formula  symmetry  case  theory  remark  result  measured
YScAlN3 (100) surface  No. 12  t_film = 4.8 Å  LDA  doubtful: it includes the strain energy of another functional's geometry  specific surface energy 2.65 J/m2  -
NbWTe4  No. 187  I_Te (next to 3 Nb), substituted fraction x = 1/16  rev-vdW-DF2  -  unit cell dimension a 3.599 angstrom; c 14.03 angstrom; mean dopant-site bond length (CN = 3) 2.858 angstrom; atomic volume change ΔΩ/Ω0 0.859 %  -
CoCu4  C2/m  (100) surface, 14.6 Å film  PBEsol  -  work function φ 4.79 eV  -
B20 CoSi  P213  neutral Si-on-Co antisite, 32-atom cell  PBEsol  -  avg. 1NN radial relaxation around the defect (+ outward, − inward) 0.023 angstrom; largest displacement of a host atom 0.144 angstrom  -
Ga2Al3P2As3 (11-20) surface  No. 160  t_film = 4.0 Å  PBE  -  CBM depth below vacuum 3.82 eV  -
Mo4S5Se3  No. 156  V_S[0] (site 1 of 5), 36-atom supercell, elemental reference states  rev-vdW-DF2  -  defect formation energy 3.29 eV  -
Ga2AlN3  Imm2  Hg substituting for Ga, 1 in 10  r2SCAN  -  unit cell dimension a 3.169 angstrom; b-axis length 9.521 angstrom; c 4.514 angstrom; mean dopant-site bond length (CN = 4) 2.218 angstrom; atomic volume change ΔΩ/Ω0 2.746 %  -
MgGeN2  R-3m  C substituting for N, 1 in 14  LDA  -  theoretical largest energy gap near the Fermi level 1.649 eV  MgGeN2 (Pna21): band gap 4.28 eV (film, optical transmittance)
SnGe3S8  No. 121  -  PET-OMat-S+D3(BJ) (machine-learned potential)  -  B0 35 GPa  -
Cd3Zn2S5 (010) surface  No. 8  t_film = 4.0 Å  HSEsol  -  theoretical electronic band gap 3.26 eV  -
NaCrSe2  No. 166  Ca_Na, substituted fraction x = 1/7  PBE  doubtful: it includes the strain energy of another functional's geometry  substitutional energy -0.98 eV  -
GaAl3 (100) surface  No. 11  t_film = 13.3 Å  PET-OMat-S (machine-learned potential)  -  specific surface energy 0.62 J/m2  -
Mo2Te3S  No. 8  2D sheet, layer number N = 1  vdW-DF-C09  doubtful  ionization potential (IP) 5.33 eV  -
orthorhombic perovskite lanthanum scandate  -  -  MACE-MPA-0+D3(BJ) (machine-learned potential)  -  mean atomic volume 13.3 A^3/atom  volume 13.31 Å³/atom (diffraction)
ZnSe (zinc selenide)  -  (110) surface plane, t_film = 12.0 Å  LDA  -  ionization potential (IP) 5.86 eV  ionisation energy 6.82 eV ((110) face)
NbSiAs (100) surface  No. 129  t_film = 8.8 Å  LDA  -  density of states within about 0.2 eV of the Fermi energy 0.517 states/eV per atom  -
HfZrSnSe2S4  -  2D sheet  PBEsol  -  mean nearest-neighbour distance 2.542 angstrom; thickness between the outermost atoms 3.136 angstrom; unit cell dimension a 3.659 angstrom; b-axis length 19.21 angstrom; mean nearest-neighbour (NN) distance of selenium for a coordination number of 3 2.682 angstrom; mean nearest-neighbour (NN) distance of sulfur for a coordination number of 3 2.560 angstrom  -
Bi2Sb4Se3Te6  No. 12  2D sheet, 2-layer slab  r²SCAN+D4  -  theoretical electronic band gap 0.62 eV  -
Sc4ZrTi2O12  No. 148  -  LDA  -  hole effective mass (harmonic mean over directions) 1.202 m0  -
TaWS3Te  No. 156  -  PBE+D3(BJ)  -  elastic tensor component C33 77.47 GPa; elastic tensor component C44 13.33 GPa  -
wurtzite copper(I) iodide (10-10) surface  No. 186  t_film = 11.1 Å  PBE  -  specific surface energy 0.08 J/m2  -
InSbSe3  -  V_Se[0] (next to 3 Sb) in a sheet, 35 atoms per supercell  r2SCAN  -  thickness between the outermost atoms 6.769 angstrom; avg. 1NN radial relaxation around the defect (+ outward, − inward) -0.168 angstrom; largest displacement of a host atom 0.253 angstrom  -
Ge3C  P-6m2  neutral Ge vacancy (site 3 of 3), 32-atom cell, Ge-rich  PBEsol  -  defect formation energy -0.56 eV  -
Sb4Se3Te3 (010) surface  No. 12  t_film = 8.3 Å  WC  -  CBM depth below vacuum 3.88 eV  -
InAlTe2  No. 187  -  MACE-MPA-0+D3(BJ) (machine-learned potential)  -  mean atomic volume 32.8 A^3/atom  -
In3GaTe2Se2  No. 156  Pb_In (next to 1 In and 3 Se), substituted fraction x = 1/12  PBE+D3(BJ)  -  unit cell dimension a 4.145 angstrom; c 16.74 angstrom; mean dopant-site bond length (CN = 4) 2.881 angstrom; atomic volume change ΔΩ/Ω0 1.040 %  -
Al2AsSb  R3m  neutral Sb vacancy, 28-atom cell  revTPSS  -  highest spin moment of any atom 0.051 Bohr magnetons  -
Ge2STe  No. 6  -  PBE  -  unit cell dimension a 4.329 angstrom; b-axis length 4.009 angstrom; c 6.102 angstrom  -
hawleyite (cadmium sulfide)  -  (110) surface plane, t_film = 8.3 Å  PBE  -  mean nearest-neighbour distance 2.508 angstrom; film thickness t from the outermost nuclear positions 6.624 angstrom; shortest interatomic contact 2.491 angstrom  -
LuScY2O6  No. 8  -  PBEsol  -  VRH shear modulus G 34.67 GPa; E_VRH 95.50 GPa; highest Γ-point phonon frequency of the simulation cell 644.9 cm⁻¹; Poisson's ratio (Voigt–Reuss–Hill average) 0.377; longitudinal acoustic velocity (polycrystalline average) 5.449 km s⁻¹; polycrystalline transverse sound velocity 2.421 km s⁻¹  -
SnS (tin monosulfide)  No. 62  (010) surface plane, t_film = 8.0 Å  PBE  doubtful: it includes the strain energy of another functional's geometry  specific surface energy 0.29 J/m2  -
Ba3Ta2O8  No. 166  -  PBEsol  -  heat of formation -3.01 eV/atom  -